Simulation summary

Crystal	Space group	Case	measured	Method	Remark	Result
NbTa5C6	P-6	-	-	BLYP	-	volume per atom 12.9 Å³ per atom
lead zirconate titanate 50/50	R3m	-	PbZr0.5Ti0.5O3 (alloy): static permittivity = 625 (bulk ceramic)	PBEsol	-	total (electronic + ionic) dielectric constant 140.4
ordered Si0.5Ge0.5	Pmma	at a pressure of 1.5 GPa	Si0.5Ge0.5 (diamond-type random alloy, Fd-3m): highest zone-centre phonon = 490 cm⁻¹ (film, 300 K, Raman scattering)	GFN1-xTB (tight binding)	without LO-TO splitting	highest optical phonon frequency at Γ 450 cm^-1
Pb2NCl	R-3m	-	-	LDA	-	volume per atom 20.9 Å³ per atom
TaGe	F-43m	-	-	PET-OMat-S (machine-learned potential)	-	volume per atom 24.9 Å³ per atom
Au2Pb	Fd-3m	+2.4% biaxial strain in the (110) plane	unstrained Au2Pb (Fd-3m): volume = 20.75 Å³/atom (diffraction)	PBEsol	-	volume per atom 21.4 Å³ per atom
MoSnS2Se2	P3m1	-	-	rev-vdW-DF2	-	volume per atom 21.8 Å³ per atom
SnSi3CGe3	Pmm2	-	-	r2SCAN	-	directional harmonic mean hole mass ⟨1/mh*⟩⁻¹ 0.140 mₑ
Al2YTiO6	R32	-	-	PBE	-	DOS within ~0.2 eV of EF 0.272 states/eV per atom; spin polarization near EF 100 %; maximum local spin moment 0.833 Bohr magnetons
ordered Mg0.75Zn0.25O	R-3m	(0001) plane strained biaxially by -3%	-	PBE	-	lattice constant a 2.931 Å; lattice parameter c 29.95 Å; density ρ 4.521 g/cm3; average nearest-neighbour interatomic distance 2.093 Å; shortest center-to-vertex distance in the O coordination polyhedron 2.080 Å; longest O bond length in the first coordination shell 2.141 Å
lanthanum diantimonide	Cmcm	(001) plane strained biaxially by +1%	-	PBEsol	-	lattice constant a 4.516 Å; b-axis lattice constant 17.38 Å; lattice parameter c 4.382 Å; density ρ 7.383 g/cm3; average nearest-neighbour interatomic distance 3.160 Å; shortest center-to-vertex distance in the La coordination polyhedron 3.228 Å
TiSiO4	Cmmm	-	-	PBE	-	directional harmonic mean hole mass ⟨1/mh*⟩⁻¹ 1.765 mₑ
Al2GaBN4	Pm	-	-	PBE	-	lattice constant a 4.879 Å; b-axis lattice constant 3.033 Å; lattice parameter c 5.255 Å; density ρ 4.068 g/cm3; average nearest-neighbour interatomic distance 1.747 Å; conventional unit cell angle β 90.62 °
β-trilithium phosphate	Pmn2_1	(100) plane strained biaxially by +1.5%	unstrained Li3PO4 (Pnma): optical gap = 8.37 eV (single crystal, 78 K, optical absorption edge at K = 100 cm-1)	TPSS	-	calculated E_gap 6.01 eV
MoSSe	-	sheet	-	rSCAN	doubtful	VBM depth below vacuum 5.51 eV
ordered InP0.25As0.75	Pm	-	-	GFN1-xTB (tight binding)	without LO-TO splitting	highest optical phonon frequency at Γ 326 cm^-1
ZrHf3Se4Te4	-	two-dimensional crystal, strained -1.5% along both in-plane axes	-	PBEsol	-	E_vac − EF 4.89 eV
SnSi5C6	P3m1	+4.5% uniaxial deformation along [0001]	-	HSE06@PBE	-	calculated E_gap 1.40 eV
NbTi2N3	Pmmm	shear strain of +0.75% between the [001] and [010] directions	-	PET-OMat-S (machine-learned potential)	-	total energy per atom referenced to zero strain 0.158 meV atom⁻¹; shear stress 0.721 GPa
Ta3NbO10	Pm	-2.4% biaxial strain in the (001) plane	-	PBEsol	-	average electron effective mass 0.58 mₑ
W3ZrO8	P1	-	-	PBE	doubtful: it includes the strain energy of another functional's geometry	E_form -1.96 eV/atom
WSSe	-	two-dimensional crystal, uniaxial strain of +1.5% parallel to the shortest primitive vector, no Poisson relaxation	-	WC	doubtful	VBM depth below vacuum 5.06 eV
Y6ScAlN8	P2/m	-	-	LAK	doubtful	average electron effective mass 0.26 mₑ
BiAlRh4Zr2	R-3m	-	-	r2SCAN	-	E_form -0.80 eV/atom